| formula | space group | case | theory | remark | result | experimental value |
|---|---|---|---|---|---|---|
| Zr2Co2Ag | Immm | -0.75% biaxial strain in the (001) plane | DFT (PBEsol) | without LO-TO splitting | highest phonon wavenumber at q = 0 (without LO–TO splitting) 294 cm-1 | - |
| Be3Cd3SeTe5 | P3m1 | - | PET-MAD-S 1.6 (machine-learned potential) | - | c44 16.85 GPa; Poisson's ratio from the Hill-averaged bulk and shear moduli 0.321; longitudinal sound speed in the polycrystalline material 3.609 km/s; speed of sound (shear waves, polycrystal) 1.853 km/s; ΘD (elastic) 204.0 K | - |
| TiSi3C4 | R3m | - | DFT (PBEsol) | - | atomic volume 10.9 Å^3/atom | - |
| Mo3TiCN3 | P3m1 | - | SevenNet-l3i5 (machine-learned potential) | - | c44 74.75 GPa; Poisson's ratio from the Hill-averaged bulk and shear moduli 0.340; longitudinal sound speed in the polycrystalline material 7.514 km/s; speed of sound (shear waves, polycrystal) 3.696 km/s; ΘD (elastic) 568.9 K | - |
| AuAgW10 | C2/m | - | r2SCAN meta-GGA | - | average DOS within approximately ±0.4 eV of the Fermi level 0.616 states/eV per atom; arithmetic mean of the Voigt and Reuss shear moduli 84.78 GPa; Hill-averaged Young's modulus 231.0 GPa; Poisson's ratio from the Hill-averaged bulk and shear moduli 0.362; longitudinal sound speed in the polycrystalline material 4.622 km/s; speed of sound (shear waves, polycrystal) 2.147 km/s | - |
| BaBi5 | C2/m | - | DFT (PBEsol) | - | average DOS within approximately ±0.4 eV of the Fermi level 0.529 states/eV per atom | - |
| Pt | R-3m | - | optB88-vdW | - | atomic volume 15.8 Å^3/atom | Pt (Fm-3m): volume 15.09 Å³/atom (diffraction) |
| InAl4PAs4 | R3m | +1.5% uniaxial strain along [0001] | AM05 | - | atomic volume 23.7 Å^3/atom | - |
| ordered SnPtS3.5Te0.5 | Cm | [001], [010] shear strain component = +1.8% | PET-MAD-S 1.6 (machine-learned potential) | - | ΔE vs. the undeformed cell 0.500 meV/atom; shear stress σs 0.375 GPa | - |
| HgLiCsSe2 | I-4m2 | - | DFT (PBEsol) | - | atomic volume 27.5 Å^3/atom | - |
| K2LiInF6 | Fm-3m | - | HSE06 hybrid DFT | - | theoretical minimum direct band gap 7.827 eV | - |
| MgCaAsO4F | C2/c | - | rMS-RPBEl | - | atomic volume 12.9 Å^3/atom | volume 12.11 Å³/atom (diffraction) |
| PbGe3Se2Te2 | Cm | - | DFT (PBEsol) | - | lowest Γ-point phonon frequency excluding acoustic modes (imaginary reported as negative) 47.32 cm-1 | - |
| ordered Pb2ZnS1.5Se1.5 | P3m1 | - | DFT-LDA | - | directionally averaged hole effective mass (harmonic mean) 0.576 m_0 | - |
| Ta2Nb3V | R-3m | - | HSE06 hybrid DFT | - | longitudinal sound speed in the polycrystalline material 5.045 km/s; speed of sound (shear waves, polycrystal) 2.303 km/s; ΘD (elastic) 297.8 K | - |
| ordered RbLiMg0.5Zn0.5Se2 | C222 | - | DFT (PBEsol) | - | K0 26 GPa | - |
| Ga3Ge | Fm-3m | - | HSE06 hybrid DFT | - | atomic volume 18.7 Å^3/atom | - |
| TiMo2S5Se | Cm | - | rVV10 | - | lowest Γ-point phonon frequency excluding acoustic modes (imaginary reported as negative) 70.29 cm-1 | - |
| InAl3AsSb3 | P3m1 | on the lattice of InGa3AsSb3 | TASK | - | theoretical minimum direct band gap 0.727 eV | - |
| CdHgZn2Te4 | Cm | - | HSE06 hybrid DFT | - | theoretical minimum direct band gap 1.232 eV | - |
| InAl2As3 | Imm2 | - | PET-MAD-S 1.6 (machine-learned potential) | without LO-TO splitting | highest phonon wavenumber at q = 0 (without LO–TO splitting) 349 cm-1 | - |
| ScPS2Se2 | C2 | - | r2SCAN+D3(BJ) | - | directionally averaged hole effective mass (harmonic mean) 1.226 m_0 | - |
| VS2 | R3m | - | r2SCAN+D3(BJ) | - | theoretical E_gap 0.00 eV | - |
| Pb3Sn2Se2Te3 | Imm2 | - | TPSSh | - | theoretical E_gap 0.46 eV | - |
| In2Se5 | I4/m | - | DFT (PBEsol) | - | low-frequency dielectric constant 22.1 | - |
| β-AgMgSb | - | - | HSE06 hybrid DFT | - | atomic volume 22.3 Å^3/atom | AgMgSb (I-4c2): volume 22.27 Å³/atom (diffraction) |
| CaSrRbO6I | R3 | - | DFT (PBEsol) | - | atomic volume 16.0 Å^3/atom | - |
| SrSbBiO6 | P312 | [11-20] axis strained by +3%, remaining dimensions unchanged | r2SCAN0 | - | theoretical minimum direct band gap 4.123 eV | - |
| VB | I41/amd | - | DFT-LDA | - | atomic volume 8.6 Å^3/atom | VB (Cmcm): volume 9.43 Å³/atom (diffraction) |
| YTiMoIr2 | I-4m2 | - | PET-OMat-S (machine-learned potential) | - | lowest Γ-point phonon frequency excluding acoustic modes (imaginary reported as negative) 102.6 cm-1 | - |
| NaInTe2 | P-3m1 | - | DFT (PBEsol) | without LO-TO splitting | highest phonon wavenumber at q = 0 (without LO–TO splitting) 175 cm-1 | - |
| AlLuO3 | P21/m | - | DD-RSH-CAM+SOC | - | theoretical minimum direct band gap 7.465 eV | - |